Relaxed structures from a DFT study of Ag on Sb's site in Sb2Se3 (Pnma)

They can include metastable forms and reference structures, such as a clean host or a free molecule. Learned potentials proposed many of the starting structures, and made any amorphous part.

A periodic cell (1 Ag, 47 Sb and 72 Se atoms, charge +1, atomic moments summing to 0.7 μB), relaxed in r2SCAN+rVV10:
120
Lattice="0 11.9659 11.609 0 11.9659 -11.609 -12.0115 0 11.609" pbc="T T T"
Se -0.676 11.038 -7.52
Se -0.677 14.983 -7.4
Sb -1.754 8.976 -5.463
Sb -1.748 12.927 -5.426
Sb -6.336 10.957 -3.826
Se -2.394 7.11 -3.558
Se -2.489 10.956 -3.616
Se -2.506 14.919 -3.622
Se -8.514 10.954 -2.264
Sb -0.293 2.984 -2.156
Sb -0.339 11.003 -2.006
Sb -0.355 14.897 -2.048
Sb -0.353 18.856 -2
Sb -0.266 7.03 -1.851
Se -5.345 8.957 -1.529
Se -5.362 12.967 -1.522
Se -5.372 16.962 -1.511
Se -1.543 12.94 -0.664
Se -1.378 5.032 -0.595
Se -1.522 9.04 -0.595
Se -1.534 16.851 -0.648
Se -1.55 20.8 -0.621
Sb -7.743 8.991 -0.456
Sb -7.73 12.951 -0.462
Sb -4.247 6.976 0.425
Sb -4.268 10.956 0.421
Sb -4.229 14.973 0.415
Sb -4.268 18.97 0.434
Se -10.436 10.625 0.525
Se -6.62 6.975 1.496
Se -6.655 10.96 1.469
Se -6.603 14.955 1.468
Ag -11.835 12.648 1.647
Se -3.473 8.985 2.24
Se -3.462 12.956 2.222
Se -3.448 16.942 2.233
Se -3.451 4.999 2.254
Se -3.466 20.923 2.259
Se -9.596 13.607 2.786
Se -9.519 8.836 3.505
Se -9.482 17.126 3.611
Sb -5.633 5.005 3.802
Sb -5.639 8.975 3.8
Sb -5.614 12.972 3.807
Sb -5.597 16.943 3.817
Sb -5.638 20.929 3.814
Se -0.648 7.049 4.341
Se -0.681 10.993 4.417
Se -0.679 14.921 4.432
Se -0.663 18.826 4.374
Se -4.49 3.004 5.192
Sb -10.206 6.892 5.241
Se -4.469 7.003 5.184
Se -4.469 10.978 5.181
Se -4.436 14.934 5.19
Sb -10.304 15.063 5.232
Se -4.443 18.927 5.193
Se -4.48 22.927 5.174
Sb -10.424 10.855 5.297
Sb -10.29 19.05 5.464
Sb -1.75 4.928 6.133
Sb -1.776 12.923 6.336
Sb -1.715 16.98 6.281
Se -7.549 0.987 6.44
Se -7.553 5.007 6.429
Se -7.57 8.986 6.411
Sb -1.805 8.988 6.397
Se -7.611 12.958 6.374
Se -7.54 16.933 6.413
Se -7.523 20.916 6.44
Se -11.279 9.086 7.082
Se -11.365 12.934 7.199
Se -11.352 16.884 7.195
Se -11.377 4.946 7.423
Sb -6.396 10.981 7.731
Sb -6.401 14.923 7.739
Sb -6.387 2.994 7.774
Sb -6.378 6.991 7.79
Sb -6.349 18.925 7.808
Se -2.52 6.89 8.055
Se -2.544 10.953 8.193
Se -2.547 14.934 8.188
Se -8.528 18.915 9.348
Se -8.56 2.997 9.374
Se -8.537 6.993 9.378
Se -8.527 10.98 9.37
Se -8.527 14.935 9.367
Sb -0.283 10.868 9.748
Se -5.354 8.987 10.122
Se -5.324 12.957 10.136
Se -5.327 16.928 10.105
Se -1.384 12.873 11.142
Sb -7.737 4.976 11.179
Sb -7.734 8.97 11.169
Sb -7.711 12.953 11.169
Sb -7.711 16.948 11.152
Sb -4.222 14.945 12.05
Sb -4.238 10.987 12.066
Se -10.454 14.874 12.228
Se -10.464 18.758 12.197
Se -10.478 7.066 12.317
Se -10.459 11.011 12.252
Se -10.39 2.959 12.6
Se -6.642 6.973 13.114
Se -6.614 10.964 13.137
Se -6.593 14.96 13.114
Sb -11.683 16.829 13.529
Sb -11.689 20.779 13.457
Sb -11.679 9.054 13.602
Sb -11.669 12.947 13.619
Sb -11.725 5.117 13.8
Se -3.457 12.966 13.883
Se -9.509 16.835 15.147
Se -9.505 9.041 15.206
Se -9.516 12.954 15.211
Sb -5.648 12.97 15.403
Sb -10.278 10.969 16.989
Sb -10.293 14.918 17.049
Se -11.399 8.959 18.986
Se -11.408 12.954 19.038

A periodic cell (1 Ag, 23 Sb and 36 Se atoms), relaxed in r2SCAN+rVV10 with forces of up to 0.10 eV/Å left:
60
Lattice="0 0 -11.609 0 -11.9659 0 -12.0115 0 0" pbc="T T T"
Sb -4.284 -4.966 -11.169
Se -10.368 -1.328 -11.21
Sb -4.248 -8.95 -11.089
Sb -4.216 -0.99 -11.137
Se -10.542 -5.202 -11.011
Se -11.315 -9.578 -10.823
Se -6.646 -4.978 -10.06
Se -6.607 -0.972 -10.106
Se -6.63 -8.981 -10.035
Sb -0.064 -7.048 -9.85
Sb -11.738 -3.06 -9.928
Ag -11.496 -11.812 -9.358
Se -3.424 -10.946 -9.335
Se -3.478 -6.968 -9.305
Se -3.453 -2.961 -9.349
Se -9.661 -7.082 -8.245
Se -9.523 -2.996 -8.152
Se -9.359 -10.904 -7.971
Sb -5.619 -10.92 -7.765
Sb -5.673 -6.934 -7.739
Sb -5.624 -2.939 -7.744
Se -0.689 -8.963 -7.207
Se -0.727 -4.886 -7.241
Se -0.625 -0.915 -7.219
Sb -10.246 -5.033 -6.523
Se -4.481 -8.921 -6.38
Se -4.462 -4.935 -6.401
Se -4.428 -0.963 -6.391
Sb -10.221 -8.983 -6.344
Sb -10.182 -0.975 -6.345
Sb -1.729 -6.938 -5.485
Sb -1.726 -10.923 -5.376
Se -7.577 -6.999 -5.19
Se -7.523 -2.992 -5.159
Sb -1.772 -2.937 -5.201
Se -7.47 -11.013 -5.129
Se -11.355 -10.908 -4.266
Se -11.41 -6.849 -4.315
Se -11.371 -2.887 -4.171
Sb -6.393 -8.984 -3.788
Sb -6.395 -5.014 -3.812
Sb -6.255 -1.026 -3.813
Se -2.506 -8.912 -3.551
Se -2.541 -4.914 -3.512
Se -2.494 -0.861 -3.401
Sb -0.21 -8.77 -2.362
Se -8.46 -1.002 -2.257
Se -8.577 -8.955 -2.212
Se -8.555 -4.984 -2.222
Sb -0.154 -1.021 -2.112
Sb -0.331 -4.923 -2.019
Se -5.383 -10.926 -1.485
Se -5.382 -6.957 -1.456
Se -5.298 -3.002 -1.481
Se -1.562 -6.902 -0.707
Se -1.496 -2.904 -0.653
Se -1.113 -10.506 -0.451
Sb -7.759 -10.971 -0.442
Sb -7.755 -6.939 -0.408
Sb -7.705 -2.945 -0.423

A periodic cell (1 Ag, 23 Sb and 36 Se atoms), relaxed in r2SCAN+rVV10:
60
Lattice="0 0 -11.609 0 -11.9659 0 -12.0115 0 0" pbc="T T T"
Sb -4.275 -8.932 -11.169
Sb -4.3 -4.938 -11.182
Sb -4.263 -0.964 -11.195
Se -10.318 -1.369 -11.101
Se -10.484 -5.174 -10.979
Se -10.459 -8.926 -10.931
Se -6.656 -8.944 -10.13
Se -6.665 -4.981 -10.122
Se -6.647 -0.984 -10.145
Ag -11.466 -10.97 -9.764
Sb -11.687 -3.031 -9.686
Sb -11.705 -7.024 -9.551
Se -3.486 -10.936 -9.38
Se -3.462 -6.95 -9.373
Se -3.472 -2.968 -9.383
Se -9.536 -10.854 -8.099
Se -9.511 -3.089 -8.071
Se -9.579 -6.973 -7.96
Se -0.502 -0.654 -7.898
Sb -5.642 -10.909 -7.804
Sb -5.616 -6.915 -7.772
Sb -5.627 -2.934 -7.766
Se -0.719 -8.964 -7.12
Se -0.727 -4.969 -7.104
Sb -10.299 -0.936 -6.496
Se -4.455 -8.93 -6.415
Se -4.44 -4.921 -6.415
Se -4.448 -0.926 -6.448
Sb -10.303 -4.971 -6.184
Sb -10.322 -8.999 -6.121
Sb -1.682 -7.015 -5.353
Se -7.571 -10.998 -5.235
Se -7.544 -6.984 -5.207
Se -7.53 -2.981 -5.2
Sb -1.77 -10.972 -5.116
Sb -1.794 -2.957 -5.035
Se -11.321 -11.044 -4.305
Se -11.351 -6.988 -4.198
Se -11.351 -2.891 -4.246
Sb -6.408 -8.98 -3.865
Sb -6.338 -1.004 -3.862
Sb -6.387 -4.979 -3.796
Se -2.448 -9.084 -3.384
Se -2.494 -4.912 -3.429
Se -2.476 -0.911 -3.244
Se -8.573 -8.966 -2.274
Se -8.585 -4.963 -2.276
Se -8.515 -0.967 -2.284
Sb -0.246 -4.973 -1.884
Sb -0.18 -8.957 -1.807
Sb -0.107 -1.034 -1.774
Se -5.345 -2.97 -1.566
Se -5.379 -10.938 -1.509
Se -5.383 -6.964 -1.547
Se -1.54 -6.974 -0.66
Se -1.476 -2.964 -0.552
Sb -7.748 -10.929 -0.454
Sb -7.769 -6.935 -0.471
Sb -7.771 -2.915 -0.47
Se -1.18 -10.968 -0.219

A periodic cell (1 Ag, 23 Sb and 36 Se atoms, charge +2), relaxed in r2SCAN+rVV10 with forces of up to 0.14 eV/Å left:
60
Lattice="0 0 -11.609 0 -11.9659 0 -12.0115 0 0" pbc="T T T"
Sb -4.272 -8.94 -11.263
Sb -4.255 -0.912 -11.277
Sb -4.209 -4.937 -11.094
Se -10.465 -5.055 -11.011
Se -10.629 -0.799 -10.826
Se -10.513 -9.249 -10.727
Se -6.657 -4.952 -10.207
Se -6.628 -8.918 -10.131
Se -6.605 -0.948 -10.127
Sb -11.657 -7.119 -9.611
Sb -11.682 -2.933 -9.622
Se -3.296 -10.917 -9.523
Se -3.454 -6.938 -9.379
Se -3.44 -2.955 -9.395
Ag -11.511 -10.998 -9.172
Sb -5.508 -10.902 -8.064
Se -9.477 -7.003 -8.069
Se -9.475 -3.034 -8.112
Sb -5.628 -6.935 -7.793
Sb -5.621 -2.911 -7.809
Se -0.482 -0.839 -7.592
Se -0.484 -9.191 -7.534
Se -8.526 -10.974 -7.358
Se -0.65 -5.012 -7.334
Se -4.527 -8.939 -6.452
Se -4.531 -0.895 -6.48
Se -4.478 -4.91 -6.426
Sb -10.26 -5.007 -6.324
Sb -10.263 -8.868 -6.158
Sb -10.258 -1.169 -6.215
Sb -1.783 -6.913 -5.394
Sb -1.791 -3.091 -5.355
Sb -1.8 -10.991 -5.335
Se -7.575 -6.967 -5.202
Se -7.558 -2.99 -5.212
Se -7.94 -11.005 -5.013
Se -11.371 -7.004 -4.424
Se -11.372 -2.987 -4.418
Se -11.419 -11.012 -4.336
Sb -6.369 -4.986 -3.856
Sb -6.432 -8.876 -3.757
Sb -6.397 -1.096 -3.776
Se -2.514 -8.956 -3.608
Se -2.422 -5.013 -3.604
Se -2.519 -1.056 -3.575
Se -8.563 -4.939 -2.278
Se -8.618 -8.961 -2.24
Se -8.583 -0.947 -2.244
Sb -0.363 -9.049 -2.019
Sb -0.347 -0.969 -1.984
Sb -0.125 -5.016 -1.759
Se -5.431 -6.986 -1.646
Se -5.423 -2.931 -1.608
Se -5.399 -10.926 -1.491
Se -1.592 -10.981 -0.719
Se -1.511 -6.975 -0.677
Se -1.508 -3.04 -0.668
Sb -7.785 -6.91 -0.479
Sb -7.775 -2.983 -0.459
Sb -7.794 -10.941 -0.402

A periodic cell (1 Ag, 47 Sb and 72 Se atoms, charge +2), relaxed in r2SCAN+rVV10:
120
Lattice="0 11.9659 11.609 0 11.9659 -11.609 -12.0115 0 11.609" pbc="T T T"
Se -0.457 11.116 -7.531
Se -0.436 14.754 -7.55
Sb -1.778 8.832 -5.319
Sb -1.779 12.938 -5.249
Sb -6.406 10.989 -3.838
Se -2.503 6.965 -3.565
Se -2.529 10.935 -3.548
Se -2.526 14.949 -3.537
Se -8.556 11 -2.226
Sb -0.31 10.94 -2.005
Sb -0.305 14.916 -1.992
Sb -0.396 2.906 -1.946
Sb -0.294 6.913 -1.917
Sb -0.265 18.94 -1.88
Se -5.385 9.001 -1.478
Se -5.361 12.964 -1.459
Se -5.374 16.927 -1.484
Se -1.523 8.932 -0.659
Se -1.499 12.936 -0.676
Se -1.542 4.965 -0.627
Se -1.518 16.941 -0.646
Se -1.523 20.901 -0.625
Sb -7.778 8.994 -0.455
Sb -7.764 12.96 -0.399
Sb -4.241 10.97 0.377
Sb -4.243 14.97 0.374
Sb -4.23 7.012 0.501
Sb -4.231 18.944 0.5
Se -10.529 11.154 0.893
Se -6.66 6.935 1.426
Se -6.579 14.943 1.538
Se -6.568 10.98 1.553
Se -3.478 4.967 2.244
Se -3.464 8.936 2.24
Se -3.304 12.959 2.154
Se -3.461 16.991 2.237
Se -3.477 20.964 2.247
Ag -11.488 12.94 2.471
Se -9.451 8.888 3.583
Sb -5.484 12.974 3.605
Se -9.436 16.978 3.562
Sb -5.637 4.972 3.832
Sb -5.64 8.972 3.844
Sb -5.626 16.97 3.841
Sb -5.646 20.977 3.811
Se -8.557 12.871 4.239
Se -0.638 6.96 4.314
Se -0.671 10.949 4.298
Se -0.671 14.911 4.296
Se -0.65 18.896 4.315
Se -4.478 2.968 5.181
Se -4.457 6.938 5.196
Se -4.484 10.936 5.158
Se -4.471 15 5.157
Se -4.467 19.012 5.19
Se -4.479 22.982 5.161
Sb -10.267 6.845 5.345
Sb -10.246 19.012 5.325
Sb -10.229 10.795 5.443
Sb -10.223 15.081 5.434
Sb -1.723 8.978 6.197
Sb -1.733 16.857 6.187
Sb -1.767 5.063 6.294
Sb -1.77 12.912 6.251
Se -7.6 0.991 6.411
Se -7.576 4.928 6.417
Se -7.52 8.887 6.436
Se -7.515 17.024 6.448
Se -7.573 20.993 6.397
Se -7.84 12.943 6.535
Se -11.341 16.91 7.222
Se -11.375 4.92 7.279
Se -11.372 8.943 7.253
Se -11.372 12.944 7.292
Sb -6.424 2.953 7.784
Sb -6.344 6.884 7.788
Sb -6.362 10.82 7.84
Sb -6.352 19.035 7.77
Sb -6.343 15.118 7.897
Se -2.473 6.931 8.05
Se -2.502 10.919 8.061
Se -2.521 14.93 8.057
Se -8.529 6.915 9.348
Se -8.553 10.962 9.334
Se -8.562 14.95 9.328
Se -8.572 2.958 9.412
Se -8.533 19.024 9.352
Sb -0.371 10.982 9.68
Se -5.403 9.005 9.974
Se -5.414 16.919 9.953
Se -5.376 12.965 10.108
Se -1.583 12.921 11.025
Sb -7.754 8.947 11.143
Sb -7.764 16.981 11.146
Sb -7.762 4.989 11.169
Sb -7.758 12.958 11.175
Sb -4.275 11.015 12.019
Sb -4.275 14.928 12.023
Se -10.462 6.945 12.194
Se -10.472 10.93 12.198
Se -10.481 14.94 12.198
Se -10.472 18.928 12.214
Se -10.525 2.753 12.463
Se -6.669 10.962 13.049
Se -6.673 14.975 13.04
Se -6.652 7.019 13.057
Sb -11.664 8.93 13.535
Sb -11.615 4.868 13.626
Sb -11.633 12.936 13.559
Sb -11.675 16.944 13.552
Sb -11.628 21.011 13.659
Se -3.517 12.975 13.833
Se -9.499 8.976 15.125
Se -9.491 12.935 15.134
Se -9.5 16.901 15.131
Sb -5.689 12.98 15.43
Sb -10.296 10.946 16.972
Sb -10.291 14.902 16.953
Se -11.358 8.972 18.876
Se -11.392 12.932 18.901

A periodic cell (1 Ag, 23 Sb and 36 Se atoms, charge +2), relaxed in r2SCAN+rVV10:
60
Lattice="0 0 -11.609 0 -11.9659 0 -12.0115 0 0" pbc="T T T"
Sb -4.298 -8.993 -11.262
Sb -4.292 -0.899 -11.27
Sb -4.193 -4.951 -11.088
Se -10.472 -5.053 -10.994
Se -10.656 -0.82 -10.795
Se -10.544 -9.236 -10.677
Se -6.677 -4.962 -10.307
Se -6.647 -1.003 -10.155
Se -6.65 -8.913 -10.147
Sb -11.664 -7.109 -9.559
Sb -11.683 -2.954 -9.591
Se -3.386 -10.937 -9.498
Se -3.462 -6.913 -9.409
Se -3.456 -3.002 -9.415
Ag -11.608 -11.002 -9.146
Se -9.496 -3.048 -8.063
Se -9.481 -6.992 -8.032
Sb -5.514 -10.916 -7.858
Sb -5.606 -6.941 -7.781
Sb -5.605 -2.921 -7.789
Se -8.921 -10.964 -7.549
Se -0.528 -9.162 -7.466
Se -0.524 -0.843 -7.538
Se -0.661 -5.001 -7.268
Se -4.389 -8.902 -6.497
Se -4.358 -0.975 -6.525
Se -4.471 -4.923 -6.417
Sb -10.271 -5.026 -6.264
Sb -10.274 -1.143 -6.191
Sb -10.261 -8.915 -6.135
Se -7.55 -10.991 -5.534
Sb -1.778 -10.983 -5.279
Sb -1.767 -6.902 -5.34
Sb -1.797 -3.07 -5.263
Se -7.534 -6.972 -5.221
Se -7.54 -2.994 -5.229
Se -11.388 -11.005 -4.3
Se -11.383 -7.008 -4.344
Se -11.38 -2.989 -4.349
Sb -6.363 -4.987 -3.855
Sb -6.519 -8.866 -3.692
Sb -6.532 -1.085 -3.728
Se -2.53 -8.961 -3.555
Se -2.467 -5.005 -3.544
Se -2.542 -1.027 -3.506
Se -8.702 -9.02 -2.254
Se -8.585 -4.96 -2.315
Se -8.697 -0.903 -2.256
Sb -0.376 -9.042 -1.983
Sb -0.357 -0.963 -1.922
Sb -0.157 -5.003 -1.755
Se -5.495 -7.073 -1.745
Se -5.501 -2.848 -1.739
Se -5.432 -10.939 -1.462
Se -1.57 -10.972 -0.623
Se -1.515 -6.979 -0.647
Se -1.527 -3.021 -0.628
Sb -7.834 -6.931 -0.507
Sb -7.833 -2.971 -0.504
Sb -7.817 -10.938 -0.329

A periodic cell (1 Ag, 47 Sb and 72 Se atoms, charge +2), relaxed in r2SCAN+rVV10:
120
Lattice="0 11.9659 11.609 0 11.9659 -11.609 -12.0115 0 11.609" pbc="T T T"
Se -0.496 11.106 -7.52
Se -0.483 14.775 -7.535
Sb -1.795 8.848 -5.316
Sb -1.775 12.95 -5.288
Sb -6.42 10.995 -3.845
Se -2.533 6.965 -3.57
Se -2.555 10.953 -3.564
Se -2.547 14.945 -3.559
Se -8.566 11.014 -2.24
Sb -0.356 10.947 -2
Sb -0.347 14.933 -1.989
Sb -0.415 2.909 -1.947
Sb -0.322 6.922 -1.946
Sb -0.289 18.945 -1.907
Se -5.404 9.003 -1.51
Se -5.387 12.973 -1.454
Se -5.397 16.938 -1.512
Se -1.547 8.934 -0.661
Se -1.54 12.948 -0.667
Se -1.548 16.955 -0.659
Se -1.56 4.967 -0.636
Se -1.549 20.903 -0.638
Sb -7.783 9.015 -0.454
Sb -7.793 12.962 -0.388
Sb -4.279 11 0.371
Sb -4.285 14.949 0.367
Sb -4.243 7.026 0.485
Sb -4.251 18.939 0.486
Se -10.581 11.163 0.871
Se -6.684 6.925 1.378
Se -6.621 10.954 1.508
Se -6.631 14.976 1.502
Se -3.5 4.968 2.222
Se -3.484 8.924 2.212
Se -3.376 12.968 2.157
Se -3.487 17.023 2.203
Se -3.497 20.977 2.221
Ag -11.571 12.948 2.447
Se -9.475 8.907 3.575
Se -9.46 16.969 3.556
Sb -5.509 12.975 3.743
Sb -5.654 4.978 3.815
Sb -5.651 8.969 3.836
Sb -5.645 16.985 3.83
Sb -5.659 20.992 3.792
Se -8.872 12.905 4.069
Se -0.656 6.963 4.311
Se -0.676 10.952 4.284
Se -0.683 14.921 4.29
Se -0.674 18.912 4.316
Se -4.405 10.906 5.112
Se -4.405 15.039 5.104
Se -4.487 22.994 5.132
Se -4.489 2.972 5.151
Se -4.472 6.943 5.174
Se -4.48 19.022 5.165
Sb -10.295 6.877 5.346
Sb -10.266 18.993 5.326
Sb -10.251 10.837 5.437
Sb -10.245 15.046 5.425
Se -7.54 12.958 6.102
Sb -1.728 8.983 6.205
Sb -1.772 12.92 6.248
Sb -1.742 16.868 6.194
Sb -1.78 5.069 6.29
Se -7.607 0.997 6.387
Se -7.589 4.923 6.394
Se -7.515 8.887 6.396
Se -7.511 17.039 6.404
Se -7.579 21.013 6.377
Se -11.373 16.922 7.236
Se -11.388 4.929 7.286
Se -11.401 8.948 7.268
Se -11.372 12.947 7.287
Sb -6.446 2.965 7.779
Sb -6.363 6.882 7.776
Sb -6.365 19.049 7.757
Sb -6.454 10.828 7.859
Sb -6.452 15.121 7.908
Se -2.505 6.951 8.041
Se -2.54 14.93 8.048
Se -2.52 10.928 8.054
Se -8.563 6.917 9.304
Se -8.649 10.997 9.284
Se -8.659 14.948 9.298
Se -8.562 19.033 9.309
Se -8.588 2.957 9.402
Sb -0.389 10.982 9.683
Se -5.479 9.072 9.86
Se -5.481 16.874 9.859
Se -5.427 12.975 10.094
Se -1.619 12.924 11.013
Sb -7.826 8.944 11.069
Sb -7.83 17.011 11.088
Sb -7.773 4.979 11.17
Sb -7.797 12.97 11.183
Sb -4.314 11.036 12.006
Sb -4.311 14.927 12.01
Se -10.476 6.951 12.181
Se -10.504 10.938 12.197
Se -10.512 14.949 12.199
Se -10.488 18.934 12.198
Se -10.568 2.759 12.45
Se -6.685 7.056 12.996
Se -6.714 10.967 13.016
Se -6.715 14.984 13.011
Sb -11.674 8.932 13.542
Sb -11.63 4.89 13.609
Sb -11.671 12.941 13.566
Sb -11.687 16.955 13.553
Sb -11.649 21.007 13.645
Se -3.556 12.982 13.806
Se -9.507 8.969 15.12
Se -9.512 12.946 15.125
Se -9.518 16.919 15.129
Sb -5.729 12.988 15.431
Sb -10.303 14.916 16.945
Sb -10.301 10.947 16.956
Se -11.366 8.979 18.877
Se -11.397 12.936 18.891

A periodic cell (1 Ag, 23 Sb and 36 Se atoms, charge +1, atomic moments summing to 0.7 μB), relaxed in r2SCAN+rVV10 with forces of up to 0.13 eV/Å left:
60
Lattice="0 0 -11.609 0 -11.9659 0 -12.0115 0 0" pbc="T T T"
Sb -4.269 -8.942 -11.305
Sb -4.258 -0.928 -11.302
Se -10.472 -4.997 -11.056
Sb -4.229 -4.941 -11.122
Se -10.567 -0.87 -10.907
Se -10.495 -9.106 -10.832
Se -6.679 -4.96 -10.254
Se -6.623 -8.934 -10.168
Se -6.61 -0.956 -10.162
Sb -11.638 -7.07 -9.673
Sb -11.664 -2.917 -9.718
Se -3.345 -10.926 -9.53
Se -3.482 -6.934 -9.415
Se -3.472 -2.965 -9.414
Ag -11.514 -10.963 -9.243
Sb -5.529 -10.907 -8.05
Se -9.484 -6.951 -8.078
Se -9.508 -2.986 -8.109
Sb -5.642 -6.933 -7.805
Sb -5.65 -2.921 -7.826
Se -0.527 -9.1 -7.484
Se -0.549 -0.811 -7.505
Se -8.634 -10.913 -7.435
Se -0.654 -4.956 -7.318
Se -4.508 -8.932 -6.491
Se -4.484 -4.92 -6.454
Se -4.532 -0.924 -6.499
Sb -10.258 -4.97 -6.338
Sb -10.294 -8.831 -6.162
Sb -10.31 -1.113 -6.215
Sb -1.768 -10.932 -5.389
Sb -1.761 -6.886 -5.437
Sb -1.779 -2.984 -5.402
Se -7.558 -6.966 -5.224
Se -7.556 -3.013 -5.225
Se -7.891 -10.985 -5.146
Se -11.379 -6.945 -4.398
Se -11.383 -2.949 -4.407
Se -11.413 -10.943 -4.329
Sb -6.366 -4.992 -3.855
Sb -6.421 -8.878 -3.794
Sb -6.408 -1.102 -3.815
Se -2.526 -8.905 -3.615
Se -2.458 -4.947 -3.644
Se -2.51 -0.984 -3.592
Se -8.618 -8.982 -2.29
Se -8.563 -4.962 -2.301
Se -8.592 -0.935 -2.291
Sb -0.371 -8.981 -2.03
Sb -0.33 -0.91 -1.987
Sb -0.254 -4.953 -1.881
Se -5.442 -7.003 -1.67
Se -5.438 -2.918 -1.663
Se -5.397 -10.937 -1.514
Se -1.542 -10.927 -0.674
Se -1.549 -6.919 -0.691
Se -1.537 -2.966 -0.685
Sb -7.812 -6.97 -0.508
Sb -7.803 -2.978 -0.504
Sb -7.797 -10.948 -0.433

The host's own cell (Sb2Se3), relaxed in HSE06 with the lattice held:
{"group": "Pnma", "cell": {"a": 12.011, "b": 3.989, "c": 11.609}, "sites": [["Sb", "4c", 0.0332, 0.25, 0.1726], ["Sb", "4c", 0.144, 0.75, 0.4632], ["Se", "4c", 0.0517, 0.25, 0.6275], ["Se", "4c", 0.1279, 0.75, 0.0557], ["Se", "4c", 0.2092, 0.25, 0.309]]}

A periodic cell (1 Ag, 23 Sb and 36 Se atoms, charge +2), relaxed in HSE06:
60
Lattice="0 0 -11.609 0 -11.9659 0 -12.0115 0 0" pbc="T T T"
Sb -4.317 -8.989 -11.291
Sb -4.291 -0.927 -11.272
Sb -4.217 -4.961 -11.133
Se -10.343 -1.307 -11.063
Se -10.563 -5.219 -10.91
Se -11.072 -9.551 -10.744
Se -6.667 -4.957 -10.353
Se -6.637 -8.917 -10.193
Se -6.64 -1.005 -10.239
Sb -11.656 -3.08 -9.782
Se -3.419 -10.941 -9.556
Sb -11.927 -7.082 -9.542
Se -3.508 -6.914 -9.464
Se -3.49 -2.997 -9.477
Ag -11.357 -11.606 -9.148
Se -9.663 -7.117 -8.092
Se -9.553 -3.037 -8.038
Sb -5.526 -10.912 -7.893
Sb -5.605 -6.915 -7.788
Sb -5.586 -2.927 -7.793
Se -9.036 -10.897 -7.436
Se -0.747 -4.976 -7.24
Se -0.576 -0.914 -7.229
Se -0.665 -8.98 -7.113
Se -4.388 -8.894 -6.563
Se -4.359 -0.964 -6.569
Se -4.443 -4.915 -6.456
Sb -10.31 -5.046 -6.432
Sb -10.299 -1.151 -6.106
Sb -10.332 -8.889 -6.001
Se -7.525 -10.968 -5.577
Sb -1.756 -6.972 -5.449
Sb -1.721 -10.998 -5.288
Se -7.556 -6.943 -5.272
Se -7.503 -2.999 -5.244
Sb -1.792 -2.974 -5.064
Se -11.459 -6.846 -4.29
Se -11.37 -10.954 -4.221
Se -11.358 -2.968 -4.171
Sb -6.413 -4.984 -3.859
Sb -6.567 -8.828 -3.75
Sb -6.43 -1.14 -3.751
Se -2.503 -8.996 -3.503
Se -2.507 -4.93 -3.456
Se -2.406 -0.915 -3.342
Se -8.698 -9.005 -2.284
Se -8.601 -4.965 -2.33
Se -8.596 -0.902 -2.31
Sb -0.275 -8.743 -2.244
Sb -0.073 -1.075 -1.951
Sb -0.347 -4.962 -1.854
Se -5.513 -7.069 -1.757
Se -5.457 -2.852 -1.825
Se -5.434 -10.925 -1.519
Se -1.544 -6.941 -0.648
Sb -7.795 -2.9 -0.561
Se -1.457 -2.916 -0.597
Sb -7.801 -6.867 -0.538
Sb -7.767 -10.912 -0.423
Se -0.882 -10.515 -0.297

A periodic cell (1 Ag, 23 Sb and 36 Se atoms, charge +1, net moment 1 μB), relaxed in HSE06 with forces of up to 0.15 eV/Å left:
60
Lattice="0 0 -11.609 0 -11.9659 0 -12.0115 0 0" pbc="T T T"
Sb -4.232 -8.949 -11.187
Sb -4.27 -4.949 -11.187
Sb -4.276 -0.973 -11.183
Se -10.438 -1.307 -11.056
Se -10.474 -5.092 -10.872
Se -10.33 -8.968 -10.632
Se -6.564 -8.962 -10.124
Se -6.607 -4.988 -10.104
Se -6.621 -1.002 -10.123
Ag -11.849 -11.253 -10.014
Sb -11.716 -3.055 -9.725
Sb -11.753 -6.957 -9.472
Se -3.469 -10.958 -9.393
Se -3.44 -6.966 -9.388
Se -3.463 -2.977 -9.387
Se -9.65 -10.278 -8.841
Se -9.611 -3.033 -8.002
Se -9.566 -6.916 -7.941
Sb -5.589 -10.925 -7.815
Sb -5.55 -6.936 -7.803
Sb -5.576 -2.968 -7.81
Se -0.728 -8.988 -7.269
Se -0.722 -0.888 -7.303
Se -0.655 -4.994 -7.17
Se -4.478 -8.953 -6.404
Se -4.449 -4.94 -6.406
Se -4.49 -0.952 -6.421
Sb -10.378 -8.905 -6.284
Sb -10.255 -4.977 -6.211
Sb -10.447 -1.171 -6.209
Sb -1.712 -6.967 -5.423
Sb -1.782 -10.992 -5.299
Sb -1.8 -2.948 -5.309
Se -7.608 -11.006 -5.196
Se -7.555 -7.01 -5.176
Se -7.556 -3.015 -5.169
Se -11.344 -7.09 -4.359
Se -11.336 -2.864 -4.408
Se -11.454 -10.966 -4.203
Sb -6.447 -9.022 -3.866
Sb -6.414 -1.008 -3.858
Sb -6.428 -5.008 -3.784
Se -2.325 -4.95 -3.55
Se -2.52 -8.965 -3.494
Se -2.483 -1.008 -3.475
Sb -0.327 -9.051 -2.156
Se -8.538 -8.985 -2.199
Se -8.542 -4.998 -2.205
Se -8.51 -0.998 -2.212
Sb -0.288 -1.03 -1.907
Sb -0.269 -5.015 -1.819
Se -5.356 -10.962 -1.477
Se -5.356 -6.974 -1.499
Se -5.362 -2.998 -1.499
Se -1.4 -6.986 -0.577
Se -1.524 -3.043 -0.594
Se -1.401 -11.008 -0.546
Sb -7.706 -10.987 -0.444
Sb -7.695 -6.988 -0.443
Sb -7.721 -2.979 -0.433
